compound; symmetry; functional; result; experimental value
Mg3Si(BO3)2(CO3)2; R-3; hybrid DFT (HSE06); calculated smallest direct band-gap energy E_g,dir 7.18 eV; -
Na2O2; P-62m; hybrid DFT (HSE06); calculated smallest direct band-gap energy E_g,dir 4.41 eV; -
orthorhombic Ga2Se3; Imm2; HSE06+D3; "calculated smallest direct band-gap energy E_g,dir 1.78 eV; calculated band gap including spin-orbit coupling 1.66 eV; density ρ 5.25 g/cm^3; decomposition energy (negative if stable) 8 meV per atom"; "Ga2Se3 (α, sphalerite, F-43m): smallest direct gap 2.1 eV; Ga2Se3 (β, Cc): band gap 1.98 eV (300 K, indirect, optical absorption)"
BaCaSi; Pnma; hybrid DFT (HSE06); calculated smallest direct band-gap energy E_g,dir 0.66 eV; -
VTeCl3OF4; Cm; hybrid DFT (HSE06); "calculated smallest direct band-gap energy E_g,dir 4.03 eV; calculated band gap including spin-orbit coupling 4.02 eV"; -
NaInO2; R-3m; hybrid DFT (HSE06); "calculated smallest direct band-gap energy E_g,dir 3.67 eV; calculated band gap including spin-orbit coupling 3.59 eV"; band gap 3.85 eV (powder, diffuse reflectance), band gap 3.9 eV (rhombohedral delafossite, powder, diffuse reflectance spectroscopy)
Zn4In5RhV2O18; C2/m; hybrid DFT (HSE06); "calculated smallest direct band-gap energy E_g,dir 2.87 eV; density ρ 6.36 g/cm^3; decomposition energy (negative if stable) 35 meV per atom"; -
CsSbO3; Fd-3m; hybrid DFT (HSE06); "calculated smallest direct band-gap energy E_g,dir 1.81 eV; calculated band gap including spin-orbit coupling 1.73 eV"; -
Ta2VO6; P42/mnm; HSEsol; "calculated smallest direct band-gap energy E_g,dir 1.47 eV; calculated band gap including spin-orbit coupling 1.46 eV; density ρ 8.30 g/cm^3; decomposition energy (negative if stable) -41 meV per atom"; -
Hg2W3MoSe6S2; P-3m1; hybrid DFT (HSE06); calculated smallest direct band-gap energy E_g,dir 0.67 eV; -
TlCu3S2; P21/c; hybrid DFT (HSE06); calculated smallest direct band-gap energy E_g,dir 1.43 eV; -
Ca2Mg6SnP6; R-3; DFT (r2SCAN); calculated smallest direct band-gap energy E_g,dir 1.92 eV; -